Simulation summary

formula	symmetry	system	theory	remark	result	lab value
Cu6GeZn	P-6m2	(0001) in-plane biaxial strain of +0.8%	PET-OMAD-S (machine-learned potential)	-	mean atomic volume 12.1 Å³/atom	-
HfO4W	Pc	-	GGA-PBEsol	doubtful: it includes the strain energy of another functional's geometry	formation energy from the elements -2.61 eV per atom	-
Ag2CdSn	Fm-3m	-	PET-MAD-S 1.6 (machine-learned potential)	-	mean atomic volume 20.1 Å³/atom	-
Co2NiPt5Si8	Cm	-	MACE-MPA-0 (machine-learned potential)	-	Voigt–Reuss–Hill shear modulus 79.40 GPa; polycrystalline Young's modulus (Hill) 208.8 GPa; VRH Poisson's ratio 0.315; isotropic aggregate VP 5.364 km s⁻¹; speed of sound (shear waves, polycrystal) 2.788 km s⁻¹; elastic Debye temperature θD 385.6 K	-
Ni2OSe	P4/mmm	at 2.5 GPa	GGA-PBE	doubtful	magnetic moment 0.30 μB/atom	-
Pb2ZnReO6	Fm-3m	-	GGA-PBE	-	mean atomic volume 13.2 Å³/atom	-
Ag12SbSn3	Pmm2	-	GGA-PBEsol	-	mean density of states in a window of roughly ±0.4 eV centred on EF 0.251 states/eV per atom	-
BrCsGeI2	Pmm2	-	GGA-PBEsol	-	hole conductivity effective mass (directional harmonic mean) 0.069 mₑ	-
SSb4Te5	Pm	-	PBE+D3(BJ)	doubtful: the gap is so narrow that the bands may be crossed or inverted	calculated band gap Eg 0.14 eV	-
GeO4Si	Cmmm	at 6 GPa	GLLB-SC	-	calculated smallest valence-to-conduction band gap at the same k-point 5.275 eV	-
InLi3	Fm-3m	-	revPBE	-	bulk modulus B0 24 GPa	-
RbKHgO2	I4mm	+2.4% uniaxial strain along [001]	GGA-PBEsol	-	average electronic part of the relative permittivity 3.055; directionally averaged long-wavelength refractive index 1.748	-
Sb2SSeI2	Pmn21	-	r2SCAN+rVV10	-	average electron effective mass 0.33 mₑ	-
PbMgSe2	R-3m	-	SevenNet-0 (machine-learned potential)	-	formation energy from the elements -0.88 eV per atom	-
O6Pb2SnZr	I4mm	(001) in-plane biaxial strain of +1%	GGA-PBE	-	unit-cell edge length a 5.947 angstrom; c-axis lattice parameter 8.337 angstrom; calculated density 8.113 g/cm³; average nearest-neighbor distance 2.170 angstrom; d_min(Pb–first shell) 2.608 angstrom; longest Pb–neighbour distance in the first coordination sphere 2.608 angstrom	-
B2CoFeNi2	Fmm2	-	DFT-LDA	-	magnetic moment 0.33 μB/atom	-
AsBi2O8V	I-4	-	GGA-PBE	-	hole conductivity effective mass (directional harmonic mean) 1.199 mₑ	-
GeMgNiO4	Imma	-	r²SCAN	-	magnetic moment 0.00 μB/atom	-
ZnTe	F-43m	+2.4% biaxial strain in the (001) plane	MS2	-	mean atomic volume 28.4 Å³/atom	unstrained ZnTe (F-43m): volume 28.22 Å³/atom (diffraction)
O6PbSr2Ti	P4/mmm	-	MACE-MPA-0 (machine-learned potential)	-	elastic stiffness c44 62.41 GPa; VRH Poisson's ratio 0.263; isotropic aggregate VP 6.062 km s⁻¹; speed of sound (shear waves, polycrystal) 3.439 km s⁻¹; elastic Debye temperature θD 472.3 K	-
AlAs3Ga2	Imm2	-	GFN1-xTB (tight binding)	without LO-TO splitting	highest phonon wavenumber at q = 0 (without LO–TO splitting) 325 cm⁻¹	-
AgMn	R-3m	lattice fixed to that of MnCu	GGA-PBE	-	magnetic moment 1.05 μB/atom	-
zinc-blende aluminum monophosphide	-	applied [110]–[001] shear of +1.5%	GGA-PBEsol	-	hole conductivity effective mass (directional harmonic mean) 0.344 mₑ; elastic strain energy 0.850 meV per atom; shear component of the stress tensor 0.888 GPa	-
copper monoxide	P4_2/mmc	+1% [110] uniaxial strain	GGA-PBE	-	mean atomic volume 11.2 Å³/atom	unstrained CuO (C2/c): volume 10.13 Å³/atom (diffraction)
AgCo2	P-3m1	-	vdW-DF-cx	-	frequency of the lowest Γ-point optical mode (negative values denote imaginary frequencies) 79.05 cm⁻¹	-
Mn3Si	Pm-3m	-	PW91	-	formation energy from the elements -0.21 eV per atom	Mn3Si (Fm-3m): formation enthalpy -136.8 kJ/mol
In2PSb	P3m1	-	MACE-MPA-0 (machine-learned potential)	without LO-TO splitting	highest phonon wavenumber at q = 0 (without LO–TO splitting) 283 cm⁻¹	-
AgInSn2	C2/m	-	AM05	-	mean density of states in a window of roughly ±0.2 eV centred on EF 0.408 states/eV per atom; mean carrier speed at the Fermi energy 10.94 10⁵ m/s	-
O3TiV	R3c	-	GGA-PBE	-	highest spin moment of any atom 1.478 μB	-
ZrNbC2	R-3m	-	GGA-PBE	-	calculated density 7.186 g/cm³; average nearest-neighbor distance 2.274 angstrom; unit-cell edge length a 3.235 angstrom; ⟨d⟩ from the Zr site to its 6 NNs 2.327 angstrom	-
Pb5Sn	I-4m2	at 1 GPa	GGA-PBEsol	-	mean density of states in a window of roughly ±0.2 eV centred on EF 0.235 states/eV per atom	-
HfSe4W	Pc	-	PET-MAD-S 1.6 (machine-learned potential)	-	mean atomic volume 22.1 Å³/atom	-